Within optB88-vdW, ScPt6Cd in P4/mmm (on the lattice of ScPt6Zn) is found to have a theoretical energy band gap of 0.00 eV.
Within PBEsol, MoIr in Pnma (-1% uniaxial strain along [001]) is found to have a theoretical energy band gap of 0.00 eV. In experiments on unstrained MoIr (Pmma), the band gap is 0 eV (a metal, no gap).
Na2TlNbO4 in #121 was studied in DD-RSH-CAM, where its theoretical energy band gap equals 5.68 eV.
TaWZr2S8 in #156 was studied in MS2, where its theoretical energy band gap equals 0.00 eV.
BaNiPdP4 in I-4m2 (-0.5% uniaxial strain along [100]) was studied in HSEsol, where its theoretical energy band gap equals 0.00 eV.
monoclinic Cu2GeS3 in #9 (-3% (100) biaxial strain) was studied in B3LYP, where its theoretical energy band gap equals 1.86 eV. Experiment gives unstrained Cu2GeS3 (Cc) a band gap of 1.65 eV (powder, 295 K, quantum-efficiency edge).
Within revTPSS, Sr2RhCdN in P4/mmm (-2% uniaxial strain along [001]) is found to have a theoretical energy band gap of 0.00 eV.
C22H12N2O2S in #2 (pressure: 3 GPa) was studied in DSH, where its theoretical energy band gap equals 1.95 eV.
Within r2SCAN, Ga2Al2B3As7 in #160 is found to have a theoretical energy band gap of 0.39 eV.
Within r2SCAN+rVV10, SnC2N2S2 in P-1 is found to have a theoretical energy band gap of 2.59 eV. In experiments on SnC2N2S2 (P-1), the optical gap is 3.37 eV (powder, diffuse reflectance).
CuMnO2 in #2 was studied in r2SCAN, where its theoretical energy band gap equals 0.79 eV.
Ba4SbTe2Cl in #139 was studied in DD-PBE0, where its theoretical energy band gap equals 1.34 eV.